| Compound | Space group | Case | Functional | Remark | Theoretical band gap Eg [eV] | experiment |
|---|---|---|---|---|---|---|
| CoGa3 | P42/mnm, No. 136 | -0.5% uniaxial strain along [001] | DFT (LDA) | - | 0.00 | unstrained CoGa3 (tetragonal, P42/mnm): band gap 0 eV (a metal, no gap) |
| L12 Pt3Mn | - | - | TPSS | - | 0.00 | - |
| BAl3As4 | Amm2, No. 38 | +3% biaxial strain in the (100) plane | DFT (PBE) | doubtful: the gap is so narrow that the bands may be crossed or inverted | 0.14 | - |
| HfCoGe2Si2 | R3m | -3% biaxial strain in the (11-20) plane, other dimensions held | AM05 | - | 0.00 | - |
| ordered Ga0.5Al0.5N | P3m1, No. 156 | -1% biaxial strain in the (0001) plane | GW (G0W0 from PBEsol) | - | 4.36 | - |
| CuBiBr2I2 | P2/m | - | PBE+D3(BJ) | - | 0.33 | - |
| SnPtS4 | P2/m, No. 10 | -1% biaxial strain in the (100) plane | HSE06@PBE | - | 1.40 | - |
| ordered Hg0.5Zn0.5S | P3m1, No. 156 | +2% biaxial strain in the (11-20) plane | HSE06@PBE | - | 1.26 | - |
| YGe2SbTe5 | P3m1, No. 156 | +1.5% biaxial strain in the (0001) plane | HSE06@PBE | - | 0.71 | - |
| half-Heusler TaFeSb | - | +1% biaxial strain in the (001) plane | GW (G0W0 from PBE) | - | 0.53 | unstrained TaFeSb (F-43m): band gap 0.53 eV (room-temperature FTIR reflectance) |
| rhombohedral antimony | - | at 6 GPa | MS2 | - | 0.00 | Sb (amorphous) at ambient pressure: band gap 0.1 eV |
| Cr2PBr2I | Pmm2 | no spin | r2SCAN+rVV10 | - | 0.00 | - |
| ordered Zr0.5Ti0.5O2 | Cmmm, No. 65 | - | DFT (LDA) | - | 2.12 | Zr0.5Ti0.5O2 (alloy, Pbcn): band gap 3.65 eV (diffuse reflectance at room temperature) |
| AlGa2As3 | P3m1 | - | GW (G0W0 from PBE) | - | 1.27 | - |
| corundum-type indium(III) sulfide | - | -1.5% biaxial strain in the (11-20) plane | HSE06@PBE | - | 1.55 | unstrained In2S3 (β, I41/amd): band gap 2.1 eV (indirect) |
| titania | P42/mnm, No. 136 | on the lattice of HfO2 | hybrid DFT (HSE06) | - | 2.89 | unstrained TiO2 (phase not stated): band gap 3.0 eV (298 K) |
| VMoCl6 | P-31m, No. 162 | on the lattice of VMoBr6 | RPBE | - | 0.00 | - |
| CdMgS2 | P3m1 | - | PBE+D3(BJ) | doubtful: the cell isn't fully relaxed | 1.73 | - |
| diamond-cubic germanium | - | at 3 GPa | hybrid DFT (HSE06) | - | 0.60 | - |
| BaLiTeF | P4/nmm | -2.4% biaxial strain in the (110) plane, other dimensions held | PW91 | - | 2.65 | - |
| WReSe3Te | Imm2 | - | r2SCAN+rVV10 | - | 0.00 | - |
| CrTaTe4 | P2/m | +2% uniaxial strain along [010], other dimensions held | DFT (LDA) | - | 0.00 | - |
| ordered GeS0.125Se0.875 | Pm, No. 6 | +3% biaxial strain in the (001) plane | DFT (PBE) | - | 0.89 | - |
| CdZn5O6 | Cm, No. 8 | -4.5% biaxial strain in the (010) plane, other dimensions held | HSE06@PBE | - | 2.21 | - |
| AlTaO4 | Cmmm | +5.4% shear strain between [100] and [001] | optB88-vdW | - | 1.91 | - |
| ruthenium(III) bromide | P63/mcm, No. 193 | +2.4% biaxial strain in the (0001) plane, other dimensions held | DFT (LDA) | - | 0.00 | - |
| Ni3Cu3InBi | Pm, No. 6 | -0.5% biaxial strain in the (001) plane | DFT (LDA) | - | 0.00 | - |
| MgCd2Zn3Se6 | P31m, No. 157 | - | hybrid DFT (HSE06) | - | 2.32 | - |
| ordered Ge0.375Si0.625 | Cm, No. 8 | at 8 GPa | HSE06@PBE | - | 0.74 | - |
| LaYIn2O6 | P3m1 | - | HSE06@PBE | - | 2.75 | - |
| Li4PCl | R-3m, No. 166 | - | GW (G0W0 from PBE) | - | 1.92 | - |
| 2H delafossite copper indium oxide | - | - | hybrid DFT (HSE06) | - | 1.50 | - |